DFT results

1. orthorhombic BaCd2S3 (No. 71): DFT-r2SCAN average volume per atom 24.5 Å³ per atom
2. rhombohedral ScSbNi2O6 (No. 146), biaxial ε_∥ = -0.5%, (11-20) plane: vdW-DF2 (remark: not the ground state) maximum atom-resolved spin moment 1.582 μB; vs measured: unstrained ScSbNi2O6 (R3): ordered moment 1.72 μB (for Ni, 4 K, neutron powder diffraction)
3. K2TlAsBr6 (R3): SevenNet-l3i5 (machine-learned potential) (remark: without LO-TO splitting) highest phonon wavenumber at q = 0 (without LO–TO splitting) 150 cm^-1
4. PbO (Imm2): B1WC calculated band gap E_g 2.06 eV; vs measured: PbO (α-PbO litharge, tetragonal, P4/nmm): band gap 1.92 eV
5. monoclinic Mg3ZnCd2Cl6 (No. 12): PET-OMat-S (machine-learned potential) arithmetic mean of the Voigt and Reuss shear moduli 4.15 GPa, E_VRH 9.93 GPa, largest normal-mode wavenumber at the simulation cell's Brillouin-zone center 368.5 cm^-1, ν (Hill average) 0.198, polycrystalline longitudinal sound velocity 2.081 km s⁻¹, isotropic aggregate V_S 1.277 km s⁻¹
6. rhombohedral ThOsH6 (No. 166): r²SCAN+rVV10 calculated band gap E_g 2.42 eV
7. tetragonal CsNaPdH2 (No. 107), biaxial ε_∥ = -0.75%, (001) plane: DFT-PBEsol E(ε) − E(0) 0.292 meV per atom, average in-plane normal stress (+ tensile, − compressive) -0.292 GPa
8. orthorhombic HfZr2TiN2 (No. 38): SevenNet-0 (machine-learned potential) average volume per atom 15.2 Å³ per atom
9. tetragonal Ag2CdGeTe4 (No. 121): DFT-PBEsol ΔE_f -0.11 eV atom⁻¹
10. monoclinic Mg2ScNbO6 (No. 12): DFT-r2SCAN (remark: without LO-TO splitting) highest phonon wavenumber at q = 0 (without LO–TO splitting) 805 cm^-1
11. orthorhombic ZrNiGeSi (No. 31): SG4 near-Fermi-level density of states (DOS, window half-width ≈ 0.2 eV) 0.277 states/eV per atom
12. CuHg2BS4 (I-4), +1.5% uniaxial strain along [100], other dimensions held: DFT-r2SCAN (remark: without LO-TO splitting) highest phonon wavenumber at q = 0 (without LO–TO splitting) 587 cm^-1
13. tetragonal MgCd2S3 (No. 119), +1.5% uniaxial deformation along [001]: GLLB-SC calculated band gap E_g 3.23 eV
14. trigonal MgTlO6I (No. 149), at p = 8 GPa: DFT-r2SCAN (remark: without LO-TO splitting) highest phonon wavenumber at q = 0 (without LO–TO splitting) 750 cm^-1
15. orthorhombic Hf3MoC4 (No. 65): r²SCAN+rVV10 average volume per atom 11.8 Å³ per atom
16. tetragonal K2CdSiSe4 (No. 121): DFT-PBEsol ε(0) 7.9
17. monoclinic Mg4TaNbN6 (No. 5): r²SCAN+D3(BJ)-ATM mean clamped-ion dielectric constant 7.827, mean long-wavelength refractive index 2.798
18. LaCo3Al2 (P6/mmm): PET-OMat-S (machine-learned potential) largest normal-mode wavenumber at the simulation cell's Brillouin-zone center 400.6 cm^-1
19. GaAl3AsSb3 (P3m1), +2.4% uniaxial strain along [0001], other dimensions held: DFT-r2SCAN calculated band gap E_g 0.00 eV
20. cubic Co2MnSb (No. 225), fixed Co2MnGa cell: DFT-r2SCAN min. optical phonon freq. at Γ (imag. as negative) 264.7 cm^-1
21. RbKCa2Sb2 (P4mm): DFT-PBEsol (remark: without LO-TO splitting) highest phonon wavenumber at q = 0 (without LO–TO splitting) 201 cm^-1
22. K3Cd2Cl7 (I4/mmm), on the lattice of Rb3Cd2Cl7: DFT-PBEsol min. optical phonon freq. at Γ (imag. as negative) -31.92 cm^-1
23. Ni2Sn (Pmmn): PET-OMat-S (machine-learned potential) average volume per atom 14.4 Å³ per atom
24. monoclinic Sn5GeSe6 (No. 12): DFT-PBEsol average volume per atom 25.5 Å³ per atom
25. Cs2CdHgSb2 (P-6m2): DFT-PBEsol min. optical phonon freq. at Γ (imag. as negative) 27.91 cm^-1
26. Ta2W3Ru2 (R-3m): DFT-PBEsol min. optical phonon freq. at Γ (imag. as negative) 74.51 cm^-1, ρ_ph(300 K) in the ab plane 67.30 uOhm cm, phonon-induced electrical resistivity in the c direction at room temperature 66.93 uOhm cm, λ 1.251, average distance an electron travels between collisions at room temperature 2.046 nm
27. orthorhombic Y2Pd2Ge (No. 71): DFT-r2SCAN average volume per atom 20.5 Å³ per atom
28. rhombohedral Hg2Zn3S3Te2 (No. 160): HISS calculated band gap E_g 0.34 eV
29. 1T-TaSe2: DFT-r2SCAN near-Fermi-level density of states (DOS, window half-width ≈ 0.2 eV) 0.510 states/eV per atom, avg. Fermi velocity v_F 5.289 10⁵ m/s
30. monoclinic ScBiO4 (No. 15): PET-OMat-S (machine-learned potential) arithmetic mean of the Voigt and Reuss shear moduli 49.12 GPa, E_VRH 127.9 GPa, ν (Hill average) 0.302, polycrystalline longitudinal sound velocity 4.960 km s⁻¹, isotropic aggregate V_S 2.640 km s⁻¹, elastic Debye temperature θ_D 378.6 K
31. CrB-type TaB, -0.75% uniaxial deformation along [001]: optB88-vdW near-Fermi-level density of states (DOS, window half-width ≈ 0.2 eV) 0.221 states/eV per atom, avg. Fermi velocity v_F 6.332 10⁵ m/s, E(ε) − E(0) 0.916 meV per atom, uniaxial stress σ (positive in tension) -3.386 GPa
32. monoclinic Mg2SnSiO6 (No. 12): TPSSh calculated band gap E_g 4.04 eV